Simulation summary

[r²SCAN] NiSi [No. 59], [001], [010] shear strain component = +3.38%: calculated bandgap energy = 0.00 eV; vs experiment: unstrained NiSi (Pnma): band gap 0 eV (metallic, no gap)
[LDA] AlAsCdTe [No. 160]: heat of formation = -0.31 eV atom⁻¹
[LDA] NbRh6V [No. 187] (remark: doubtful: it includes the strain energy of another functional's geometry): heat of formation = -0.46 eV atom⁻¹
[WC] AgIn5Ni3 [No. 119], constrained to the Au3AgIn5 lattice: density of states within about 0.2 eV of the Fermi energy = 0.623 states/eV per atom
[r²SCAN] Li3SSe3V [No. 160] (remark: doubtful): hole conductivity effective mass (directional harmonic mean) = 1.597 m_0
[Stillinger-Weber (force field)] ordered Cd0.125Zn0.875Te [No. 160]: lowest q = 0 optical phonon frequency ν_opt (minus sign if imaginary) = 20.11 cm⁻¹
[LAK] PSb2Y3 [No. 164], biaxially strained by -0.75% in the (0001) plane: density of states within about 0.2 eV of the Fermi energy = 0.133 states/eV per atom
[GFN1-xTB (tight binding)] MoSe2 [No. 187], under 2 GPa (remark: doubtful: it relaxed to a cell whose proportions differ from the given one's by over 8%): hole conductivity effective mass (directional harmonic mean) = 1.458 m_0; vs experiment: MoSe2 (P63/mmc): hole mass 0.6 m_e (monolayer, 80 K, micro-ARPES)
[GFN1-xTB (tight binding)] In3GaAl3P7 [R3m], +2% biaxial strain in the (0001) plane: average volume per atom = 24.1 Å^3/atom
[HSE06] La2Pd4Pt2In [C2/m] (remark: doubtful: it includes the strain energy of another functional's geometry): heat of formation = -0.97 eV atom⁻¹
[GGA-PBEsol] CrNi3 [No. 166]: mass per unit volume = 8.900 g/cm3, average nearest-neighbor distance ⟨dNN⟩ = 2.451 angstrom, unit-cell parameter a = 4.943 angstrom, lattice parameter c = 18.10 angstrom, avg. NN distance at the Cr site (12 neighbors) = 2.471 angstrom
[HSE06] ordered Sn0.125Ge0.625Si0.25 [No. 25] (remark: doubtful: it includes the strain energy of another functional's geometry): heat of formation = 0.05 eV atom⁻¹
[EAM (force field)] Ag3Ni [No. 129]: lowest q = 0 optical phonon frequency ν_opt (minus sign if imaginary) = 45.77 cm⁻¹
[r2SCAN+D4] N [No. 20]: threshold energy for strong absorption (10 per micrometer) = 9.045 eV, reflectivity at 589 nm = 2.544 %, index of refraction at 589 nm = 1.380, imaginary part of the refractive index at 589 nm = 0.000, index of refraction at 193 nm = 1.502, imaginary part of the refractive index at 193 nm = 0.000; vs experiment: N2 (solid): refractive index 1.22 (at 488 nm, 60 K)
[HSE06+D3(BJ)] Sb3Te4 [No. 166] (remark: doubtful): density of states within about 0.2 eV of the Fermi energy = 0.393 states/eV per atom
[r²SCAN] AsCaCuF [No. 129]: density of states within about 0.2 eV of the Fermi energy = 0.364 states/eV per atom